We ran r2SCAN on the (40-3) surface of Pd8Au2Hg (space group C2/m) and found that its surface energy per unit area is 1.52 J m⁻².
We ran HSE06 on SrTiO3 (space group R3c) and found that its atomic volume is 11.9 Å^3/atom. In experiments on SrTiO3 (Pm-3m), the volume is 11.91 Å³/atom (diffraction).
We ran r2SCAN on RbZn11 (space group I4_1/amd) and found that its rigidity modulus is 50 GPa and its modulus of elasticity is 122 GPa.
When Zn4MnTe4Se (space group I-4) is calculated with r²SCAN+rVV10, the bulk modulus B is 53 GPa.
When Pd2InSe3 (space group P-3m1) is calculated with r2SCAN, the atomic volume is 21.2 Å^3/atom.
We ran r2SCAN on Fe2NiB (space group I-4) and found that its atomic volume is 9.7 Å^3/atom.
When Cu2HgSiSe2S2 (space group C2) is calculated with r2SCAN, the atomic volume is 20.7 Å^3/atom.
We ran the study of a defect (r²SCAN, against HSE06's band edges) on silver in an interstitial position in X2-Sc2SiO5 and found that its formation energy of the defect with the Fermi level at mid-gap, under growth conditions that favour it is 3.00 eV and its midgap interstitial formation energy E_form relative to the elemental phase is 3.00 eV.
When ZnTi6N4 (space group Cmcm) is calculated with r²SCAN+rVV10, the magnetic moment is 0.00 Bohr magnetons per atom.
We ran r2SCAN on SrLaAgS3 (space group C2/m) and found that its ΔHf is -1.88 eV per atom.
We ran RPBE on TaRu (space group P4/mmm) (compare: elements) and found that its volume V from the Hammer–Hansen–Nørskov functional (RPBE) is 16.23 Å^3/atom and its ΔEf (RPBE) is -0.315 eV per atom. When it is measured, the volume is 15.96 Å³/atom (diffraction).
When PrSbO4 (space group P21/c) is calculated with r²SCAN+rVV10, the ΔHf is -2.60 eV per atom.
When the (110) surface of DyNi4In6 (space group I-42m) is calculated with r2SCAN, the r2SCAN molecular adsorption energy of H2O is -1.01 eV.
When nitrogen in an interstitial position in Ta4BTe8 (space group Pbam) is calculated with r²SCAN+rVV10, the interstitial nitrogen binding energy is -0.11 eV, the relaxation volume of one N interstitial is 7.6 Å³ and the ΔM_tot of the cell on adding one N atom is 0.00 μ_B.
When the (101) surface of RbBaPS4 (space group Pnma) is calculated with band alignment in G0W0 (on r²SCAN's bands), the G0W0 ionization potential of the most stable surface is 6.18 eV and the G0W0 electron affinity is 1.94 eV.
When orthorhombic ZnSiN2 (space group Pna21) (no spin) is calculated with r2SCAN, the atomic volume is 10.3 Å^3/atom.
When ordered Mg0.2Cd0.8Se (space group P3m1) is calculated with r2SCAN, the rigidity modulus is 15 GPa and the modulus of elasticity is 42 GPa.
When a (0 0 1)-oriented surface of NbPd6Ag (space group P4/mmm) (sites: 1) is calculated with RPA, on RPBE's structures, the RPA adsorption energy of H is -0.43 eV.
We ran HSE06 on CuIn31Sn16Se16 (space group P2) and found that its computed energy band gap is 0.35 eV.
When nitrogen in an interstitial position in AgSn2Sb3 (space group Cc) is calculated with r²SCAN+rVV10, the relaxation volume of one N interstitial is -4.5 Å³ and the ΔM_tot of the cell on adding one N atom is 0.00 μ_B.
When a (1 0 2)-oriented surface of BeCdSi2P4 (space group I-4) is calculated with r2SCAN, the surface energy per unit area is 0.94 J m⁻².
We ran r2SCAN on ZrSnO4 (space group P2/c) and found that its self-trapping energy of the hole polaron is 0.729 eV and its STH level depth is 1.94 eV.
We ran the study of a defect (r²SCAN, against HSE06's band edges) on substitutional gold on the copper site in Ag2CuPO4 (space group P1) and found that its formation energy of the defect with the Fermi level at mid-gap, under growth conditions that favour it is 0.90 eV.
When a (1 1 0)-oriented surface of Ag2Al2Te3S (space group C2) is calculated with r²SCAN+rVV10, the surface energy per unit area is 0.45 J m⁻².